Simulation summary

[PBEsol] Au8 S1 (Immm), Immm starting geometry: cell volume per atom = 18.7 Å3/atom
[LDA] Mg2 O5 Zn3 (Cm), under uniaxial strain of +1% in the [100] direction: cell volume per atom = 11.5 Å3/atom
[PBEsol] alpha-silver orthovanadate, -1.5% isotropic strain within the (001) plane: cell volume per atom = 13.8 Å3/atom; vs lab value: unstrained Ag3VO4 (C2/c): volume 14.55 Å³/atom (153 K, diffraction)
[GFN1-xTB (tight binding)] SnSi4C5 (P3m1), +0.75% biaxial strain in the (0001) plane: cell volume per atom = 11.8 Å3/atom
[SCAN] Ge3 La1 Mo1 (P63/mmc): cell volume per atom = 19.5 Å3/atom
[rev-vdW-DF2] Mo1 Se2 Ta1 Te2 (P-6m2), under uniaxial strain of -1.2% in the [1-100] direction: cell volume per atom = 23.5 Å3/atom
[PET-OMat-S (machine-learned potential)] As4 Hf1 Nb1 (Cm): cell volume per atom = 19.4 Å3/atom
[PBEsol] RuCoNiSi6 (P3m1): cell volume per atom = 13.4 Å3/atom
[LDA] ZnTe (F-43m): cell volume per atom = 27.1 Å3/atom; vs lab value: volume 28.22 Å³/atom (diffraction)
[LDA] Hg2 S1 Se1 (Cm), +2.4% isotropic strain within the (001) plane: cell volume per atom = 26.8 Å3/atom
[r2SCAN] PbGeSi2O8 (P3m1): cell volume per atom = 20.8 Å3/atom
[r2SCAN] body-centered cubic rubidium: cell volume per atom = 94.6 Å3/atom; vs lab value: volume 88.14 Å³/atom (77 K, diffraction)